SevenNet-0 (machine-learned potential) gives ordered Hf₀.₅Ti₀.₅Si₀.₅Ge₀.₅ (space group No. 6) a Voigt–Reuss–Hill shear modulus of 53.43 GPa and a Young's modulus (Voigt–Reuss–Hill average) of 141.4 GPa. MACE-MPA-0 (machine-learned potential) gives Co₂Fe₃Pt₇ (space group No. 115) a Voigt–Reuss–Hill shear modulus of 103.2 GPa, a Young's modulus (Voigt–Reuss–Hill average) of 270.5 GPa, an elastic stiffness constant C11 of 334.9 GPa, an elastic stiffness constant C12 of 190.8 GPa, an elastic stiffness constant C13 of 187.8 GPa and an elastic stiffness constant C33 of 344.1 GPa. PET-OMAD-S (machine-learned potential) predicts that Al₂InSb₃ (space group No. 156) has a Voigt–Reuss–Hill shear modulus of 25.14 GPa, a Young's modulus (Voigt–Reuss–Hill average) of 63.88 GPa, an elastic stiffness constant C11 of 84.21 GPa, an elastic stiffness constant C12 of 27.94 GPa, an elastic stiffness constant C13 of 25.21 GPa and an elastic stiffness constant C33 of 92.61 GPa. As measured, InSb (F-43m) has a shear modulus of 22.1 GPa (isotropic average of measured elastic constants). As measured, InSb (zincblende, F-43m) has a Young's modulus of 61.9 GPa (isotropic polycrystal average). PET-OMat-S (machine-learned potential) gives wurtzite InSb a Voigt–Reuss–Hill shear modulus of 19.25 GPa, a Young's modulus (Voigt–Reuss–Hill average) of 49.76 GPa and an energy relative to zinc blende of 0.12 meV atom⁻¹. PET-OMAD-S (machine-learned potential) predicts that TaNbAs2 (space group Pm) has a Voigt–Reuss–Hill shear modulus of 42.12 GPa, a Young's modulus (Voigt–Reuss–Hill average) of 115.7 GPa, a Poisson's ratio ν_H in the Hill approximation of 0.373, a polycrystalline P-wave velocity of 4.820 km/s, a S-wave velocity of the polycrystalline material of 2.167 km/s and an elastic-constant Debye temperature T_D of 269.8 K. r²SCAN+rVV10 gives ordered In₀.₅Ga₀.₅As (space group No. 38) a Voigt–Reuss–Hill shear modulus of 36.26 GPa, a Young's modulus (Voigt–Reuss–Hill average) of 91.97 GPa, a Poisson's ratio ν_H in the Hill approximation of 0.268, a Vickers hardness (empirical model) of 5.476 GPa and a polycrystalline P-wave velocity of 4.557 km/s. PET-OMat-S (machine-learned potential) gives Hg₆S₂SeTe₃ (space group No. 157) a Voigt–Reuss–Hill shear modulus of 12.27 GPa, a Young's modulus (Voigt–Reuss–Hill average) of 33.28 GPa, an elastic stiffness constant C11 of 55.86 GPa, an elastic stiffness constant C12 of 32.57 GPa, an elastic stiffness constant C13 of 25.49 GPa and an elastic stiffness constant C33 of 68.43 GPa. PET-MAD-S 1.6 (machine-learned potential) gives BaI₂ (space group No. 225) a Voigt–Reuss–Hill shear modulus of 6.55 GPa, a Young's modulus (Voigt–Reuss–Hill average) of 17.82 GPa, an elastic stiffness constant C11 of 38.66 GPa, an elastic stiffness constant C12 of 12.68 GPa, an elastic stiffness constant C44 of 3.98 GPa and a Poisson's ratio ν_H in the Hill approximation of 0.361. MACE-MPA-0 (machine-learned potential) gives AgTi₃ (space group No. 221) a Voigt–Reuss–Hill shear modulus of 17.41 GPa, a Young's modulus (Voigt–Reuss–Hill average) of 49.63 GPa, an elastic stiffness constant C11 of 114.8 GPa, an elastic stiffness constant C12 of 109.3 GPa, an elastic stiffness constant C44 of 45.76 GPa and a Poisson's ratio ν_H in the Hill approximation of 0.426. SevenNet-l3i5+D3(BJ) (machine-learned potential) gives Cd3In2SnO8 (space group Cm) a Voigt–Reuss–Hill shear modulus of 24.82 GPa, a Young's modulus (Voigt–Reuss–Hill average) of 69.70 GPa, a Poisson's ratio ν_H in the Hill approximation of 0.404, a polycrystalline P-wave velocity of 4.827 km/s, a S-wave velocity of the polycrystalline material of 1.935 km/s and an elastic-constant Debye temperature T_D of 267.2 K. PET-OMat-S (machine-learned potential) gives CrO₆V₃ (space group No. 146) a Voigt–Reuss–Hill shear modulus of 80.48 GPa, a Young's modulus (Voigt–Reuss–Hill average) of 212.0 GPa, an elastic stiffness constant C11 of 302.9 GPa, an elastic stiffness constant C12 of 153.3 GPa, an elastic stiffness constant C13 of 138.9 GPa and an elastic stiffness constant C33 of 274.8 GPa. PET-OMAD-S (machine-learned potential) gives Nb3Mo3PtAl (space group R3) a Voigt–Reuss–Hill shear modulus of 94.08 GPa, a Young's modulus (Voigt–Reuss–Hill average) of 244.5 GPa, an elastic stiffness constant C11 of 321.6 GPa, an elastic stiffness constant C12 of 137.0 GPa, an elastic stiffness constant C13 of 150.4 GPa and an elastic stiffness constant C33 of 308.4 GPa. GGA-PBEsol gives N₂SSiSr₆ (space group No. 123) a Voigt–Reuss–Hill shear modulus of 33.33 GPa, a Young's modulus (Voigt–Reuss–Hill average) of 81.66 GPa, an elastic stiffness constant C11 of 105.8 GPa, an elastic stiffness constant C12 of 20.67 GPa and an elastic stiffness constant C13 of 20.89 GPa. PET-OMAD-S (machine-learned potential) predicts that Ge₃Hf₃Si₅W (space group No. 3) has a Voigt–Reuss–Hill shear modulus of 98.33 GPa, a Young's modulus (Voigt–Reuss–Hill average) of 240.5 GPa, a Poisson's ratio ν_H in the Hill approximation of 0.223, a polycrystalline P-wave velocity of 5.381 km/s, a S-wave velocity of the polycrystalline material of 3.213 km/s and an elastic-constant Debye temperature T_D of 423.2 K. PET-OMat-S (machine-learned potential) gives cubic perovskite BiKO₃ (space group No. 221) a Voigt–Reuss–Hill shear modulus of 66.19 GPa, a Young's modulus (Voigt–Reuss–Hill average) of 157.2 GPa, an elastic stiffness constant C11 of 226.3 GPa, an elastic stiffness constant C12 of 12.77 GPa, an elastic stiffness constant C44 of 47.57 GPa and a Poisson's ratio ν_H in the Hill approximation of 0.188. GGA-PBEsol gives C₂K₂O₆Sr (space group No. 166) a Voigt–Reuss–Hill shear modulus of 20.05 GPa, a Young's modulus (Voigt–Reuss–Hill average) of 52.60 GPa, an elastic stiffness constant C11 of 98.37 GPa, an elastic stiffness constant C12 of 36.32 GPa and an elastic stiffness constant C13 of 29.17 GPa.